Cs3AuBr2 in I4/mmm, on the lattice of Cs3AuI2
functional: r²SCAN+rVV10
theoretical energy band gap: 3.12 eV

LiThNTe in R-3m
functional: r²SCAN+D4
theoretical energy band gap: 1.42 eV

TaPbP in P4/nmm
functional: HSE06
theoretical energy band gap: 0.00 eV

SrCdSn in P63mc
functional: vdW-DF-cx
theoretical energy band gap: 0.00 eV

B20 PtAl in P213, +0.75% shear strain between [110] and [001]
functional: PBEsol
theoretical energy band gap: 0.00 eV
expt.: unstrained PtAl (cubic chiral B20 (FeSi type), P213): band gap 0 eV (metallic, no gap)

C5P4 in R3c, at 1 GPa
functional: rVV10
theoretical energy band gap: 2.13 eV

PbSb2S4 in R-3m
functional: r²SCAN+rVV10+SOC
theoretical energy band gap: 0.55 eV
expt.: PbSb2S4 (zinkenite, orthorhombic): band gap 1.13 eV (300 K, photoconductivity spectra)

K2LiGaF6 in Fm-3m
functional: r²SCANh
theoretical energy band gap: 8.64 eV

Na4BaSb2 in R-3m
functional: GW (G0W0 from PBEsol)
theoretical energy band gap: 1.42 eV

Sr2PtZn in Amm2
functional: HSE06
theoretical energy band gap: 0.00 eV

BeHgCdTe3 in Imm2
functional: WC
theoretical energy band gap: 0.49 eV

CaY2Au3 in P4/mmm
functional: rev-vdW-DF2
theoretical energy band gap: 0.00 eV

Sc3VRu4 in P4/mmm
functional: LDA (VWN)
theoretical energy band gap: 0.00 eV

MgGeF6 in Fm-3m
functional: HSE06
theoretical energy band gap: 8.35 eV

Sn5SiC6 in Cm
functional: r²SCAN
theoretical energy band gap: 0.00 eV

Pb2ZnSSe2 in Imm2
functional: HSE06
theoretical energy band gap: 0.27 eV

La3Te2S in P-3m1, at 2 GPa
functional: SCAN+rVV10
theoretical energy band gap: 0.00 eV

Mo2In3Sb in Fmm2
functional: HSE06
theoretical energy band gap: 0.00 eV

MgWO4 in C2/c
functional: HSE06
theoretical energy band gap: 5.32 eV
expt.: MgWO4 (wolframite, P2/c): band gap 4.06 eV (direct, optical absorption)

L12 TaRh3, +2.25% shear strain between [110] and [001]
functional: TM
theoretical energy band gap: 0.00 eV

Zr4CN3 in Pmmm
functional: r²SCAN
theoretical energy band gap: 0.00 eV

RuAl7 in P2/m
functional: SG4
theoretical energy band gap: 0.00 eV

Mg2CdBN3 in P63/mmc
functional: r²SCAN
remark: doubtful: the gap is so narrow that the bands may be crossed or inverted
theoretical energy band gap: 0.08 eV

SrPbMo2O8 in I-4
functional: vdW-DF-cx
theoretical energy band gap: 3.03 eV

ordered Mg0.2Zn0.8Se0.4Te0.6 in I-4m2
functional: PBEsol
theoretical energy band gap: 1.13 eV

BeAg2SnSe4 in I-4
functional: evGW0@r²SCAN
theoretical energy band gap: 1.40 eV

TaZn2 in Immm, on the lattice of TaPd2
functional: r²SCAN
theoretical energy band gap: 0.00 eV

CaCdCu4O6 in Pmm2, -1.5% biaxial strain in the (100) plane
functional: LDA
theoretical energy band gap: 0.00 eV

NaBiS2 in I41/amd
functional: HSE06
theoretical energy band gap: 1.19 eV
expt.: NaBiS2 (alloy, Fm-3m): band gap 1.4 eV (nanostructure, optical absorption)

AgF in P63/mmc, +2.4% biaxial strain in the (0001) plane, other dimensions held
functional: HSE06
remark: doubtful: it relaxed to a cell whose proportions differ from the given one's by over 8%
theoretical energy band gap: 1.69 eV
expt.: unstrained AgF (Fm-3m): band gap 2.8 eV (4.8 K)

CaAuAs in P-6m2
functional: GW (G0W0 from PBE)
theoretical energy band gap: 0.00 eV

KAuCl2 in C2/m
functional: HSE06
theoretical energy band gap: 5.03 eV